Computed values

monoclinic Ba2BiSbO6 by LAK -> formation energy from the elements -2.34 eV atom⁻¹
Rb2Ag2ZrSe4 (C222), under 2 GPa by hybrid DFT (HSE06) -> theoretical band gap Eg 2.62 eV
1:2 ordered perovskite barium cobalt niobate, [0001], [11-20] shear strain component = +4.5% by GAM -> net magnetic moment μ 0.20 μ_B/atom; vs measured: unstrained Ba3CoNb2O9 (P-3m1): saturation moment per atom = 0.1 μB (powder, in a saturating field, 0.5 K, SQUID magnetometry)
Cu2ZnSiTe4 (Ama2) by PET-MAD-S 1.6 (machine-learned potential) -> total-energy difference E − E(ordered I-42m) 5.277 meV per atom
MgSnP2O8 (C2/m), under biaxial strain of +1% in the (010) plane by mBJ -> theoretical Eg (direct) 4.899 eV
TaMo2B2 (P4/mbm), +0.8% biaxial strain in the (001) plane by DFT (PBEsol) -> near-Fermi-level density of states (DOS, window half-width ≈ 0.2 eV) 0.514 states/eV per atom, E(ε) − E(0) 2.888 meV per atom, mean biaxial stress (tension positive) 4.767 GPa
IrTe6Br3 (R-3c), +1.5% uniaxial strain along [0001] by GLLB-SC -> theoretical Eg (direct) 1.790 eV
MnPt7 (I4/mmm), +2.25% uniaxial deformation along [001], cell otherwise fixed by DFT (r2SCAN) -> net magnetic moment μ 0.00 μ_B/atom
KUF6 (R-3) by HISS -> theoretical band gap Eg 6.15 eV
Co2Ag2Rh3 (Cm) by DFT (PBEsol) -> net magnetic moment μ 0.71 μ_B/atom
Pt4TiSSe9 (P3m1) by r²SCANh -> theoretical band gap Eg 0.28 eV
Mg3STe2 (P3m1) by DFT (r2SCAN) -> reciprocal of the direction-averaged inverse hole effective mass 0.592 m0, Hill shear modulus 14.91 GPa, polycrystalline Young's modulus (Hill) 40.05 GPa, second-order elastic constant C11 63.55 GPa, second-order elastic constant C12 33.43 GPa
Nb2IrGa3 (R-3m) by DFT (r2SCAN) -> near-Fermi-level density of states (DOS, window half-width ≈ 0.2 eV) 0.555 states/eV per atom
Al4As3Sb (R3m) by hybrid DFT (HSE06) -> volume per atom 24.4 Å^3/atom
CoGaGe (P4/nmm), under biaxial strain of +2.4% in the (001) plane by DFT (PBEsol) -> near-Fermi-level density of states (DOS, window half-width ≈ 0.2 eV) 0.425 states/eV per atom, spin polarization ratio near the Fermi energy 7.28 %, largest single-site spin moment (m_max) 0.571 Bohr magnetons, magnetocrystalline anisotropy per atom (positive favours an easy axis over an easy plane) 0.026 meV per atom, magnetocrystalline anisotropy energy per unit volume (positive values favor an easy axis) 0.291 MJ/m³, orbital part of the moment on the most strongly magnetic element 0.032 Bohr magnetons
Na2AgPS4 (I-4) by DFT (LDA) -> electron band mass 1.03 m0